* cubic ScPdPtGa (space group F-43m): r2SCAN imaginary dielectric function ε2 (interband only) at 3 eV 8.0, imaginary dielectric function ε2 (interband only) at 5 eV 9.3
* LuCu6O8I (space group Fm-3m): r2SCAN V/N 12.2 A^3/atom
* monoclinic La3Cu7Si4 (space group C2/m): r2SCAN CIELAB lightness L* 76, CIELAB red-green coordinate a* 0.00, b* 0.00, metric chroma C*ab 0.00
* tetragonal CsAmTe4 (space group P4/nbm): r2SCAN+rVV10 formation enthalpy -1.01 eV/atom
* ZnSb2O6 (space group P42/mnm): r2SCAN calculated minimum direct band gap with spin-orbit coupling 1.67 eV; vs experiment: band gap 3.38 eV (tri-rutile, single crystal, optical absorption)
* orthorhombic Ni2O(BO3) (space group Pnma): r2SCAN+U C11 317 GPa, C12 110 GPa, C13 111 GPa, C22 245 GPa, C23 90.1 GPa, C33 377 GPa
* orthorhombic ScMgRhIn3 (space group Pmma): r2SCAN Sc 3d PDOS per atom integrated over occupied states 1.8, occupied Sc 3d band centre relative to EF -1.82 eV, Rh 4d PDOS per atom integrated over occupied states 8.6, occupied Rh 4d band centre relative to EF -2.52 eV, In 5s PDOS per atom integrated over occupied states 1.2, occupied In 5s band centre relative to EF -6.09 eV
* SrLaMg2Ni (space group P4/mmm): r2SCAN strontium 4d density of states at the Fermi energy per eV per strontium atom 0.57, lanthanum 5d density of states at the Fermi energy per eV per lanthanum atom 0.57, lanthanum 4f density of states at the Fermi energy per eV per lanthanum atom 0.10, nickel 3d density of states at the Fermi energy per eV per nickel atom 0.21
* CuInSe2 (space group P3m1): r2SCAN+rVV10 bulk modulus 60 GPa; vs experiment: CuInSe2 (chalcopyrite, I-42d): bulk modulus 62 GPa
* YbCd3O4 (space group Cmmm): r2SCAN μ0M 0.045 T, spin polarization at the Fermi level -90 %
* trigonal FeRhI6 (space group P-31m): r2SCAN+U+rVV10 net spin moment 0.00 Bohr magnetons per atom
* monoclinic PdAl3 (space group P21/m): r2SCAN bulk modulus 113 GPa
* monoclinic CsKPbO3 (space group C2/c): HSE06 calculated direct band gap 2.86 eV, calculated band gap in the presence of spin-orbit coupling 2.87 eV, calculated minimum direct band gap with spin-orbit coupling 2.87 eV
* monoclinic Y3Pd2Si4 (space group C2/m): r2SCAN C11 161 GPa, C12 87.9 GPa, C13 66.2 GPa, C22 190 GPa, C23 90.9 GPa, C33 175 GPa
* monoclinic Ca3LaIr2 (space group C2/m): r2SCAN ε′(633 nm) -0.51, imaginary dielectric function ε2(633 nm) 16
* cubic Na2PbF4 (space group Fd-3m): r2SCAN average QTAIM charge of Na 0.90 e, average QTAIM charge of Pb 1.53 e, average QTAIM charge of F -0.83 e